DFT results

Task: estimate the LAK result for a neutral O vacancy (V_O) in trigonal tin dioxide (SnO2) [P3_221, No. 154] (27-atom supercell, Sn-rich conditions) (remark: doubtful: it includes the strain energy of another functional's geometry).
Answer: defect formation enthalpy ΔHf 0.16 eV

Q: What does HSE06@PBE give for the (010) surface of HfSiO4 [Cmmm] (9.7 Å film)?
A: The IP is 8.05 eV.

Q: What does PBE give for tetragonal Cs2InBiBrCl5 [I4mm, No. 107]?
A: The reciprocal of the direction-averaged inverse hole effective mass is 0.187 mₑ.

Q: What does LDA give for a nanosheet of monoclinic ordered GeS0.5Se0.5 [P2_1/m, No. 11] (1-layer slab)?
A: The IP is 5.07 eV.
Experimentally, GeS0.5Se0.5 (alloy, Pnma) has an ionisation energy of 5.6 eV (XPS).

Q: What does PBEsol give for rhombohedral In3AlP2Sb2 [R3m, No. 160]?
A: The a-axis length is 4.303 Å and the c is 42.61 Å.

Q: What does revTPSS give for Au at the Pd position (Au_Pd) in monoclinic PtPdSe4 [P2_1/c, No. 14] (1/4 substitution) (remark: doubtful: it includes the strain energy of another functional's geometry)?
A: The ΔE_sub is 1.14 eV.

Q: What does PBE give for a neutral N vacancy (V_N) (site 2 of 6) in trigonal InGa5N6 [P3m1, No. 156] (36-atom cell, chemical potentials of the pure elements)?
A: The defect formation enthalpy ΔHf is 3.32 eV.

Task: estimate the PBEsol result for La at the Ba position (La_Ba) in cubic BaSrTiSnO6 [F-43m, No. 216] (1/4 substitution) (remark: doubtful: it includes the strain energy of another functional's geometry).
Answer: ΔE_sub -0.47 eV

Q: What does vdW-DF-cx give for a (10-10) slab of trigonal Au2CuSn3 [P-3m1, No. 164] (7.4 Å thick film) (remark: doubtful: it includes the strain energy of another functional's geometry)?
A: The surface formation energy is 1.09 J/m^2.

Q: What does PBEsol give for a (010) slab of monoclinic MgCdZn2O4 [Cm, No. 8] (8.3 Å thick film)?
A: The surface formation energy is 0.99 J/m^2.

Task: estimate the PET-OMAD-S (machine-learned potential) result for Hg3ZnS2Te2 [Cm].
Answer: polycrystalline shear modulus in the Voigt-Reuss-Hill approximation 15.01 GPa, E_Hill 40.90 GPa, highest Γ-point phonon frequency of the simulation cell 267.9 1/cm, νH 0.362, speed of sound (longitudinal, polycrystalline) 3.081 km s⁻¹ and aggregate shear-wave velocity VS 1.431 km s⁻¹

Q: What does SCAN give for neutral Pt on the Mo site (Pt_Mo) in Cr3Si-type Mo3Pt (cell size N_atoms = 32)?
A: The density of states N(E) averaged over approximately EF ± 0.4 eV is 0.862 states/eV per atom.